Calculated properties

We ran DD-r2SCANH with spin-orbit coupling on Ca2Ga2O5 [Ima2, No. 46] and found that its calculated band gap is 5.37 eV.

When UO3 (phase not stated) is measured, the band gap is 2.3 eV. We ran r2SCAN+D4 on uranyl oxide [P-1, No. 2] and found that its calculated band gap is 2.22 eV.

When PdTl6O2 [P-31m, No. 162] is calculated with HSE06 hybrid DFT, the calculated band gap is 0.00 eV.

We ran HSE06 hybrid DFT on HfSnO3 [R-3] and found that its calculated band gap is 3.59 eV.

We ran r2SCAN meta-GGA on Lu5YCu4 [P4/mmm, No. 123] and found that its calculated band gap is 0.00 eV.

We ran HSE06 hybrid DFT on NaAgI2 [Pmn2_1, No. 31] and found that its calculated band gap is 3.29 eV.

Measurements on AgScO2 (R-3m) find an optical gap of 3.8 eV (powder, diffuse reflectance). When AgScO2 [P6_3/mmc, No. 194] is calculated with G0W0 with spin-orbit coupling, the calculated band gap is 3.70 eV.

We ran evGW0 on lithium metastannate [C2/c, No. 15] and found that its calculated band gap is 5.66 eV.

We ran HSE06 hybrid DFT on TlAuCl4 [P4/mcc] and found that its calculated band gap is 1.75 eV.

We ran HSE06 hybrid DFT on SbBr2F [Cm, No. 8] and found that its calculated band gap is 3.60 eV.

We ran HSE06 hybrid DFT on RbK2AsO4 [I-42m, No. 121] and found that its calculated band gap is 5.16 eV.

We ran r2SCAN meta-GGA on Ni4Ge3P9 [R3] and found that its calculated band gap is 0.00 eV.

When ordered MnSe0.5S0.5 [Pmmn, No. 59] is calculated with HSE06 hybrid DFT, the calculated band gap is 2.13 eV.

As measured, ThNCl (P4/nmm) has a band gap of 3.79 eV (UV-vis diffuse reflectance). When thorium nitride chloride [P4/nmm, No. 129] is calculated with HSE06 hybrid DFT, the calculated band gap is 3.62 eV.

When CaMgSbBr [P-3m1, No. 164] is calculated with HSE06+D3, the calculated band gap is 2.12 eV.

We ran HSE06 hybrid DFT on MgMn2As2 [P-3m1, No. 164] and found that its calculated band gap is 1.50 eV.

We ran HSE06 hybrid DFT on BiIBr2 [C2/m, No. 12] and found that its calculated band gap is 2.26 eV.

When FeNiBeSi [F-43m, No. 216] is calculated with r2SCAN meta-GGA, the calculated band gap is 0.00 eV.

We ran DD-RSH-CAM on magnesium tetraborate [R-3, No. 148] and found that its calculated band gap is 10.13 eV.

When NaAlSe2 [I-42d] is calculated with HSE06 hybrid DFT, the calculated band gap is 3.67 eV.

When KNa2Bi [Fm-3m, No. 225] is calculated with HSE06 hybrid DFT, the calculated band gap is 0.54 eV.

We ran r2SCAN meta-GGA on LiC [Cmcm, No. 63] and found that its calculated band gap is 0.00 eV.

We ran HSE06+D3 on In3AsSe3 [R3m, No. 160] and found that its calculated band gap is 0.96 eV.

We ran DD-RSH-CAM with spin-orbit coupling on ordered TlI1.5Br0.5 [I4mm, No. 107] and found that its calculated band gap is 2.35 eV.